Calculated properties

D019 MoCo3 / PBEsol+SOC / net spin moment 0.19 μB/atom
Pt2TaTe6 (C2/m) / rev-vdW-DF2 / enthalpy of formation -0.24 eV atom⁻¹
TaRh2 (Cmcm) / PBEsol / enthalpy of formation -0.54 eV atom⁻¹
HfTi3C2Se2 (P3m1) / HSE12s / calculated band-gap energy 0.00 eV
CaCuBr6 (R-3) / vdW-DF-C09 / density of states N(E) averaged over approximately E_F ± 0.2 eV 1.191 states/eV per atom
BaPbO2 (P4/mmm) / LDA / Debye temperature from elastic constants 282.4 K
MgAu2Ga (Fm-3m), under biaxial strain of +1.6% in the (001) plane / mBEEF / atomic volume 16.3 A^3/atom; vs expt.: unstrained MgAu2Ga (P63/mmc): volume 17.91 Å³/atom (297 K, diffraction)
NpTe (Fm-3m) / PBEsol / elastic stiffness c12 0.63 GPa / elastic stiffness c44 9.70 GPa / maximum atom-resolved spin moment 4.071 Bohr magnetons / Poisson's ratio (Voigt–Reuss–Hill average) 0.305
B2 LuZn (Pm-3m), (001) in-plane biaxial strain of -2.4%, no out-of-plane cell relaxation / PBEsol / density of states N(E) averaged over approximately E_F ± 0.2 eV 0.883 states/eV per atom / avg. Fermi velocity v_F 3.698 10⁵ m/s / strain energy 12.92 meV per atom / average in-plane stress (tensile positive) -4.419 GPa
trirutile NiTa2O6 / MACE-MPA-0 (machine-learned potential) / atomic volume 11.7 A^3/atom; vs expt.: volume 11.33 Å³/atom (diffraction)
TiSnTeS3, 2D sheet, constrained to the ZrSnTeS3 lattice / HISS (remark: doubtful: this k-mesh is coarse for a metal) / workfunction 6.07 eV
CdSnAs2 (Ama2) / MS-PBEl (remark: doubtful: it includes the strain energy of another functional's geometry) / enthalpy of formation -0.09 eV atom⁻¹; vs expt.: CdSnAs2 (I-42d): formation enthalpy -60.7 kJ/mol, or -0.157 eV/atom
Zr2TaTe6 (C2/m), [100]–[010] shear strain: +3% / OFR2 / density of states N(E) averaged over approximately E_F ± 0.2 eV 0.465 states/eV per atom
V6CrRu (Cmmm), at 10 gigapascals / r2SCAN / atomic volume 12.4 A^3/atom
Pb5SnZnTe7 (R3m) / r2SCAN / lattice constant a 4.507 Å / lattice parameter c 80.15 Å / density 7.467 g/cm³ / mean nearest-neighbor separation 3.062 Å
Ti2MnRh2NiGa2 (P-4m2) / PBEsol / bulk modulus 209 GPa